Crystal & Symmetry & System & Functional & Remark & Result & measured \\
\hline
tetragonal SrCaHf2O6 & P4/mmm & - & DFT-PBE & doubtful & directional harmonic mean hole mass ⟨1/mh*⟩⁻¹ 1.241 m₀ & - \\
orthorhombic TaSbO5 & Cmcm & - & vdW-DF-cx & doubtful & directional harmonic mean hole mass ⟨1/mh*⟩⁻¹ 1.598 m₀ & - \\
monoclinic Ti4Fe2In5 & P2/m & - & DFT-PBE & - & V/N 18.3 A^3/atom & - \\
L12 Au3Ni & - & - & EAM (force field) & without LO-TO splitting & highest optical phonon frequency at Γ 156 cm-1 & - \\
rhombohedral Zr2CN & R-3m & - & LAK & doubtful: it includes the strain energy of another functional's geometry & total energy with respect to the P3m1-ordered phase -16.62 meV per atom & - \\
MgMn4S6 & R-3 & - & TPSS & - & calculated Eg 0.00 eV & - \\
MoS2 & - & nanosheet, +1.5% equibiaxial in-plane strain & DFT-PBE & - & strain energy 6.345 meV per atom; average in-plane stress σ2D (+ tensile, − compressive) 2.333 N/m & - \\
rhombohedral ScY2InO6 & R3 & - & MACE-MPA-0 (machine-learned potential) & - & min. optical phonon freq. at Γ (imag. as negative) 141.9 cm-1 & - \\
cubic ThB12 & Fm-3m & - & vdW-DF-cx & - & calculated Eg 0.00 eV & - \\
monoclinic W2Mo2SeS7 & Cm & - & r2SCAN+rVV10 & doubtful: it includes the strain energy of another functional's geometry & heat of formation -0.96 eV/atom & - \\
rock-salt NaBr & Fm-3m & - & PBEsol+SOC & - & conduction-band effective mass 0.31 m₀ & - \\
orthorhombic MnCoPtPd & Pmm2 & -1.5% [100] uniaxial strain, lateral dimensions fixed & DFT-PBEsol & - & average DOS within approximately ±0.4 eV of the Fermi level 1.030 states/eV per atom; highest spin moment of any atom 3.515 Bohr magnetons & - \\
CrB-type VB & Cmcm & - & DFT-r2SCAN & - & V/N 9.0 A^3/atom & volume 9.43 Å³/atom (diffraction) \\
orthorhombic Ti4CN3 & Pmmm & +4.5% equibiaxial strain in (001) & DFT-PBE & - & average DOS within approximately ±0.2 eV of the Fermi level 0.388 states/eV per atom & - \\
rhombohedral HgMgSeTe & R3m & - & DFT (LDA) & - & heat of formation -0.62 eV/atom & - \\
rhombohedral RuBiFe2O6 & R3 & - & DFT-PBEsol & doubtful & net magnetic moment μ 0.10 μ_B/atom & - \\
trigonal Zr2MoN3 & P-3m1 & -2% equibiaxial strain in (0001) & DFT-PBEsol & - & calculated Eg 0.00 eV & - \\
monoclinic NbWGe2Si2 & Cm & +2% equibiaxial strain in (001) & SevenNet-l3i5 (machine-learned potential) & - & strain energy 10.18 meV per atom; average in-plane normal stress (+ tensile, − compressive) 5.344 GPa & - \\
monoclinic W4S5Se3 & Cm & ordering with Cm symmetry, 55% of pairs unlike & GFN1-xTB (tight binding) & - & energy measured from that of the Cm ordering with an unlike-pair fraction of 45% -0.055 meV per atom & - \\
cubic Mg2AuSn & F-43m & - & PET-MAD-S 1.6 (machine-learned potential) & - & min. optical phonon freq. at Γ (imag. as negative) 29.59 cm-1 & - \\
hexagonal NbP & P6_3/mmc & starting prototype: wurtzite & DFT-PBEsol & - & average DOS within approximately ±0.2 eV of the Fermi level 0.496 states/eV per atom; Fermi velocity averaged over the Fermi surface 4.326 10⁵ m/s; polycrystalline shear modulus in the Voigt-Reuss-Hill approximation 39.04 GPa; modulus of elasticity (Hill average) 107.6 GPa; ΔE relative to I41md 518.3 meV per atom; ν_VRH 0.378 & - \\
monoclinic Pd3Ga2Sb2 & C2/m & - & DFT-PBE & - & mean distance between the Pd site and its first-shell neighbors 2.789 angstrom & - \\
trigonal GaAlP2 & P3m1 & +0.5% [0001] uniaxial strain & GFN1-xTB (tight binding) & - & strain energy 0.226 meV per atom; uniaxial stress (tension positive) 0.655 GPa & - \\
tetragonal InAlSb2 & P-4m2 & applied [001]–[110] shear of +4.5% & PBEsol+D3(BJ) & - & min. optical phonon freq. at Γ (imag. as negative) 42.11 cm-1 & - \\
Sn3GeO8 & Immm & +1% biaxial strain in the (100) plane & SevenNet-l3i5+D3(BJ) (machine-learned potential) & - & V/N 11.9 A^3/atom & - \\
Mo2Ir2NiSi4 & P3m1 & - & MACE-MPA-0 (machine-learned potential) & - & min. optical phonon freq. at Γ (imag. as negative) 27.76 cm-1 & - \\
tetragonal Hg3S2Te & I-4m2 & - & DFT-PBE & - & calculated Eg 0.00 eV & - \\
TaTiAl6 & C2/m & - & DFT-PBEsol & - & average Ti-site bond length (12 nearest neighbors) 2.804 angstrom & - \\
orthorhombic NbW2ReS8 & Pmm2 & - & GFN1-xTB (tight binding) & doubtful: it relaxed to a cell whose proportions differ from the given one's by over 8% & V/N 16.5 A^3/atom & - \\
HfMoS4 & - & nanosheet, using the TiMoS4 cell parameters & DFT-r2SCAN & - & E_vac − EF 6.23 eV & - \\
trigonal Li3LaPSb & P3m1 & - & DFT-PBE & - & compression modulus 47 GPa & - \\
orthorhombic CsAuTe & Pmma & -2.4% equibiaxial strain in (001) & AM05 & - & calculated minimum direct band gap 1.150 eV & - \\